Simulation summary

| Formula | Space group | System | Theory | Result | observed |
|---|---|---|---|---|---|
| B11 TiCu | - | +3% biaxial strain in the (001) plane | DFT-PBEsol | lattice parameter along the a axis 3.170 Å; length of lattice vector c 5.663 Å; density 6.501 g cm⁻³; average nearest-neighbor distance ⟨d$_{NN}$⟩ 2.603 Å; min. Ti–1NN distance 2.627 Å; distance from Ti to its farthest first-shell neighbor 3.170 Å | unstrained TiCu (amorphous): density 6.25 g/cm³; unstrained TiCu (γ, tetragonal, P4/nmm): a = 3.13, c = 5.91 Å (X-ray powder diffraction) |
| GaAs | - | - | DFT-PBEsol | lattice parameter along the a axis 5.663 Å; density 5.290 g cm⁻³; average nearest-neighbor distance ⟨d$_{NN}$⟩ 2.452 Å | a = 5.66 Å (zincblende, 298 K), density 5.32 g/cm³ (cubic, 298 K) |
| cubic BAs | F$\bar{4}$3m, cubic | - | DFT-PBEsol | lattice parameter along the a axis 4.768 Å; density 5.252 g cm⁻³; average nearest-neighbor distance ⟨d$_{NN}$⟩ 2.065 Å; min. B–1NN distance 2.065 Å; distance from B to its farthest first-shell neighbor 2.065 Å | a = 4.779 Å (powder, 300 K, X-ray diffraction), density 5.22 g/cm³ (zincblende, 300 K) |
| Au | - | - | DFT-PBEsol | lattice parameter along the a axis 4.083 Å; density 19.22 g cm⁻³; average nearest-neighbor distance ⟨d$_{NN}$⟩ 2.887 Å; average distance between Au and its 12 nearest neighbours 2.887 Å | a = 4.07 Å (cubic), density 19.3 g/cm³ (pure) |
| LuCo$_{3}$B$_{2}$ | P6/mmm, hexagonal | - | DFT-PBEsol | lattice parameter along the a axis 4.890 Å; length of lattice vector c 2.980 Å; density 10.05 g cm⁻³; average nearest-neighbor distance ⟨d$_{NN}$⟩ 2.181 Å; average distance between Lu and its 20 nearest neighbours 2.863 Å | a = 4.959, c = 3.035 Å (diffraction) |
| antifluorite K$_{2}$S | - | +2% uniaxial strain along [111] | DFT-PBEsol | lattice parameter along the a axis 7.364 Å; density 1.835 g cm⁻³; average nearest-neighbor distance ⟨d$_{NN}$⟩ 3.176 Å; min. K–1NN distance 3.176 Å; distance from K to its farthest first-shell neighbor 3.227 Å; mean lateral strain ε$_{lat}$ -0.596 % | unstrained K2S (cubic, Fm-3m): density 1.74 g/cm³ (298 K); unstrained K2S (fluorite, Fm-3m): a = 7.39 Å (X-ray diffraction) |
| SiGe | Imm2, orthorhombic | - | DFT (r2SCAN) | lattice parameter along the a axis 3.919 Å; unit-cell edge length b 6.778 Å; length of lattice vector c 6.786 Å; density 3.711 g cm⁻³; average nearest-neighbor distance ⟨d$_{NN}$⟩ 2.379 Å | - |
| ZrWC$_{2}$ | P$\bar{6}$m2, hexagonal | - | DFT-PBEsol | lattice parameter along the a axis 3.099 Å; length of lattice vector c 5.395 Å; density 11.07 g cm⁻³; average nearest-neighbor distance ⟨d$_{NN}$⟩ 2.209 Å | - |
| ScGaN$_{2}$ | R$\bar{3}$m, rhombohedral | -0.5% biaxial strain in the (0001) plane | DFT-PBEsol | lattice parameter along the a axis 3.090 Å; length of lattice vector c 14.79 Å; density 5.815 g cm⁻³; average nearest-neighbor distance ⟨d$_{NN}$⟩ 2.155 Å; min. N–1NN distance 2.143 Å; distance from N to its farthest first-shell neighbor 2.194 Å | - |
| FeAs$_{2}$ | Pnnm, orthorhombic | at 20 GPa | DFT-PBEsol | lattice parameter along the a axis 5.113 Å; unit-cell edge length b 5.735 Å; length of lattice vector c 2.722 Å; density 8.558 g cm⁻³; average nearest-neighbor distance ⟨d$_{NN}$⟩ 2.251 Å; min. Fe–1NN distance 2.251 Å | FeAs2 (Pnnm): a = 5.291, b = 5.987, c = 2.88 Å (powder XRD, on the paper's own axes); FeAs2 (loellingite, Pnnm) at ambient pressure: density 7.477 g/cm³ (X-ray density) |
| rock-salt MgS | - | at 5 GPa | DFT-PBEsol | lattice parameter along the a axis 5.082 Å; density 2.853 g cm⁻³; average nearest-neighbor distance ⟨d$_{NN}$⟩ 2.541 Å; min. Mg–1NN distance 2.541 Å; distance from Mg to its farthest first-shell neighbor 2.541 Å; volume change -5.485 % | MgS (Fm-3m) at ambient pressure: density 2.68 g/cm³ (pycnometry); MgS (cubic, Fm-3m) at ambient pressure: a = 5.2 Å (298 K) |
| Ge5Si | P3m1 | +2.25% biaxial strain in the (11-20) plane | DFT-PBEsol | lattice parameter along the a axis 4.049 Å; length of lattice vector c 9.981 Å; density 4.659 g cm⁻³; average nearest-neighbor distance ⟨d$_{NN}$⟩ 2.456 Å; min. Ge–1NN distance 2.445 Å; distance from Ge to its farthest first-shell neighbor 2.508 Å | - |
| B1 HfC | - | - | DFT-PBEsol | lattice parameter along the a axis 4.607 Å; density 12.94 g cm⁻³; average nearest-neighbor distance ⟨d$_{NN}$⟩ 2.303 Å; min. C–1NN distance 2.303 Å; distance from C to its farthest first-shell neighbor 2.303 Å | a = 4.648 Å (B1), density 12.7 g/cm³ (cubic) |
| La$_{2}$O$_{2}$Se | P$\bar{3}$m1, trigonal | - | DFT-PBEsol | lattice parameter along the a axis 4.046 Å; length of lattice vector c 7.093 Å; density 6.421 g cm⁻³; average nearest-neighbor distance ⟨d$_{NN}$⟩ 2.531 Å; min. O–1NN distance 2.388 Å; distance from O to its farthest first-shell neighbor 2.417 Å | a = 4.07, c = 7.124 Å (diffraction) |
| SrAlGeH | P3m1, trigonal | - | DFT-PBEsol | lattice parameter along the a axis 4.230 Å; length of lattice vector c 4.834 Å; density 4.173 g cm⁻³; average nearest-neighbor distance ⟨d$_{NN}$⟩ 2.121 Å; min. Sr–1NN distance 2.484 Å; distance from Sr to its farthest first-shell neighbor 2.484 Å | a = 4.244 Å (powder diffraction) |
| O3-NaScO$_{2}$ | R$\bar{3}$m, rhombohedral | - | DFT-PBEsol | lattice parameter along the a axis 3.146 Å; length of lattice vector c 16.24 Å; density 3.576 g cm⁻³; average nearest-neighbor distance ⟨d$_{NN}$⟩ 2.199 Å; min. O–1NN distance 2.123 Å; distance from O to its farthest first-shell neighbor 2.123 Å | a = 3.166, c = 16.27 Å (diffraction) |